First-principles data

Q: What does HISS give for cubic lanthanum aluminum oxide La₆Al₂O (Fm3̄m, No. 225) (-0.75% [110] uniaxial strain)?
A: The calculated electronic band gap is 0.00 eV.

Task: estimate the PBEsol+SOC result for tetragonal intermetallic Ti₄Mo (I4/m, No. 87).
Answer: electronic density of states near the Fermi level (within about 0.2 eV) 1.589 states/eV per atom

Q: What does r2SCAN give for Y2GaN3 (Immm)?
A: The volume per atom is 13.1 Å³ per atom.

Q: What does PBEsol give for tetragonal intermetallic BaCa₂Y (P4/mmm, No. 123)?
A: The volume per atom is 41.0 Å³ per atom.

Q: What does r²SCAN+SOC give for monoclinic C₃SSe₂Y₆ (C2/m, No. 12) (pressurized to 3 GPa)?
A: The calculated electronic band gap is 0.00 eV.

Task: estimate the HISS result for cubic intermetallic Ti₃Ga (Pm3̄m, No. 221).
Answer: electronic density of states near the Fermi level (within about 0.2 eV) 0.645 states/eV per atom

Q: What does PET-OMAD-S (machine-learned potential) give for CuRhO2 (C2/m)?
A: The volume per atom is 11.5 Å³ per atom.
When CuRhO2 (R-3m) is measured, the volume is 11.71 Å³/atom (diffraction).

Q: What does PBE0 give for Mg2Zr3O8 (C2/m)?
A: The calculated electronic band gap is 6.29 eV.

Q: What does r2SCAN give for In4Al2NSbAs4 (Pm) (+1% uniaxial strain along [100])?
A: The longest N bond length in the first coordination shell is 2.336 Å and the average transverse strain is -0.273 %.

Task: estimate the PBEsol result for rhombohedral niobium chromium carbide NbCr₂C₂ (R3̄m, No. 166) (+1.5% [11̄00] uniaxial strain).
Answer: lowest ω_opt(Γ) (< 0 if imaginary) 145.4 cm-1

Q: What does r2SCAN give for beta-TaNO (P21/c) (+1.6% biaxial strain in the (010) plane)?
A: The lattice constant a is 5.052 Å, the b-axis lattice constant is 4.982 Å, the cell length c is 5.270 Å, the volumetric mass density is 10.72 g/cm3, the average nearest-neighbor distance is 2.021 Å and the distance from oxygen to the closest atom in its first coordination shell is 2.005 Å.
Experiment gives TaNO (P21/c) a = 4.968, b = 5.037, c = 5.185 Å (powder, on the paper's own axes).

Q: What does r2SCAN give for LaSc2In3 (P4/mmm)?
A: The formation enthalpy is -0.57 eV/atom.

Q: What does PBEsol give for tetragonal AsLi₂Mg₂P (P4̄m2, No. 115) (superlattice with a 1 + 1 repeat)?
A: The direction-averaged hole mass m_h (harmonic mean) is 0.325 m₀, the modulus of rigidity (Hill average) is 40.32 GPa, the Young's modulus (Voigt–Reuss–Hill average) is 96.32 GPa, the Poisson's ratio (Voigt–Reuss–Hill average) is 0.194, the isotropic aggregate V_P is 6.504 km/s and the polycrystalline transverse sound velocity is 4.006 km/s.

Task: estimate the revTPSS result for tetragonal intermetallic ZrAu (P4/nmm, No. 129).
Answer: calculated electronic band gap 0.00 eV

Task: estimate the LDA result for L12 MnNi₃ (+1% [001] uniaxial strain).
Answer: net magnetic moment μ 1.07 Bohr magnetons per atom
Measurements on unstrained MnNi3 (Cu3Au(L1_2) type, ordered, Pm-3m) find a saturation moment per atom of 1.1 μB (extrapolated to 0 K, highest reported value).

Task: estimate the PBEsol result for triclinic Cd₂PbS₂Se (P1, No. 1) (using the Cd₂HgS₂Se cell parameters).
Answer: calculated electronic band gap 0.40 eV